CsIOF4 (Pnma, No. 62) by DFT (r2SCAN) → volume 21 Å³ per atom [observed: volume = 20.71 Å³/atom (diffraction)]
cubic pyrochlore Sc2Ge2O7 by PBE0 → volume 10 Å³ per atom
K2Dy4Cu4S9 (C2/m) by r²SCAN+rVV10 → volume 21 Å³ per atom [observed: volume = 21.20 Å³/atom (diffraction)]
MoHfP (P-62m, No. 189) by DFT (r2SCAN) → volume 16 Å³ per atom
HfMgO3 (R-3, No. 148) by DFT (r2SCAN) → volume 11 Å³ per atom
W2ThSi2C (P4/mmm, No. 123) by r²SCAN+rVV10 → volume 16 Å³ per atom
AlCo2Ge2 (P-3m1, No. 164) by DFT (r2SCAN) → volume 13 Å³ per atom
Zr7Pd3 (P4/mmm) by DFT (r2SCAN) → volume 20 Å³ per atom
Ga2Ge2O7 (C2/c) by DFT (r2SCAN) → volume 12 Å³ per atom
TaNbO4 (I41/a) by DFT (r2SCAN) → volume 12 Å³ per atom
Zr6Ta6Be (Fd-3m), no spin by DFT (r2SCAN) → volume 20 Å³ per atom
Y3VCo8 (R-3m) by DFT (r2SCAN) → volume 15 Å³ per atom
CoCaGeH (P4/nmm, No. 129) by DFT (r2SCAN) → volume 15 Å³ per atom
vacancy-ordered double perovskite PdRb2Br6 (Fm-3m, No. 225) by r²SCAN+rVV10 → volume 30 Å³ per atom [observed: volume = 27.94 Å³/atom (diffraction)]
CuRhBa2 (P63/mmc, No. 194) by r²SCAN+rVV10 → volume 34 Å³ per atom
AuBi7As8S24 (P1, No. 1) by r²SCAN+rVV10 → volume 24 Å³ per atom
Zr2HfN4 (Pnma, No. 62) by hybrid DFT (HSE06) → volume 12 Å³ per atom
pyrochlore Zr2Tb2O7 by DFT (r2SCAN) → volume 13 Å³ per atom
VSe2Br2 (P-1) by r²SCAN+rVV10 → volume 25 Å³ per atom
In2CuLiTe4 (I-4, No. 82) by hybrid DFT (HSE06) → volume 32 Å³ per atom
Y2Rh9B6 (P6/mmm) by DFT (r2SCAN) → volume 13 Å³ per atom
FeLiGeO4 (R3, No. 146) by hybrid DFT (HSE06) → volume 13 Å³ per atom
LaMg3 (Fm-3m), no spin by r²SCAN+rVV10 → volume 26 Å³ per atom [observed: LaMg3 (Fm-3m): volume = 26.29 Å³/atom (diffraction)]
CdAg2GeTeSe3 (Cm, No. 8) by r²SCAN+rVV10 → volume 27 Å³ per atom
Ti16CdCa7O40 (Fmm2, No. 42) by r²SCANh → volume 13 Å³ per atom
AuAg (R-3m, No. 166) by DFT (r2SCAN) → volume 17 Å³ per atom
FeMnP2 (Pmc21, No. 26) by DFT (r2SCAN) → volume 12 Å³ per atom
Ba3Zr2O7 (I4/mmm) by SCAN → volume 16 Å³ per atom
Cd3PdBa3 (Imm2, No. 44) by DFT (PBEsol) → volume 34 Å³ per atom
Zn2Au6Pd (P42/mnm, No. 136) by DFT (r2SCAN) → volume 16 Å³ per atom
Ni2SbTe (P-6m2, No. 187) by DFT (r2SCAN) → volume 18 Å³ per atom
Sc6SiS4 (Cmcm, No. 63) by DFT (r2SCAN) → volume 19 Å³ per atom